Computed values

Al$_3$Ti$_2$N$_3$O$_4$ (No. 119) by DFT-LDA → volume per atom 10.4 A^3/atom
InAlO$_3$ (No. 12) by DFT (PBEsol) → volume per atom 10.9 A^3/atom
CdAgCu (Imma), +1% biaxial strain in the (010) plane by DFT (PBEsol) → volume per atom 16.5 A^3/atom
VW$_3$S$_8$ (No. 25), 8 GPa by GFN1-xTB (tight binding) → volume per atom 14.9 A^3/atom
BiAsPI (No. 156), 1 GPa by DFT (PBEsol) → volume per atom 25.6 A^3/atom
CaPbTi$_2$O$_6$ (No. 25), -1.5% uniaxial strain parallel to [010] by CHGNet 0.3.0 (machine-learned potential) → volume per atom 13.6 A^3/atom
boron nitride (No. 42), -1.2% uniaxial strain parallel to [100] by rVV10 → volume per atom 9.0 A^3/atom [observed: unstrained BN (F-43m): volume 5.91 Å³/atom (diffraction)]
Pb$_2$Si$_3$C$_3$Sn$_2$ (No. 160) by DFT-LDA → volume per atom 17.7 A^3/atom
YInAlN$_3$ (No. 107) by PET-OMAD-S (machine-learned potential) → volume per atom 12.0 A^3/atom
PtS2 (Pa-3) by DFT-LDA → volume per atom 16.1 A^3/atom [observed: PtS2 (P-3m1): volume 18.26 Å³/atom (diffraction)]
moncheite (platinum ditelluride), biaxially strained by -1% in the (10-10) plane by DFT (PBE) → volume per atom 25.6 A^3/atom [observed: unstrained PtTe2 (P-3m1): volume 24.43 Å³/atom (diffraction)]
Sn$_2$BiSb$_3$Te$_8$ (No. 8), biaxially strained by +0.75% in the (100) plane by rev-vdW-DF2 → volume per atom 33.2 A^3/atom
MgAg2La (Fm-3m) by DFT (r2SCAN) → volume per atom 23.6 A^3/atom
HfZrSi$_2$O$_8$ (No. 119), 12 GPa by MACE-MPA-0 (machine-learned potential) → volume per atom 10.6 A^3/atom
MoAg (Cmmm), -2.4% biaxial strain in the (010) plane by DFT (PBEsol) → volume per atom 15.4 A^3/atom
SnGeO$_2$ (No. 129) by rev-vdW-DF2 → volume per atom 16.0 A^3/atom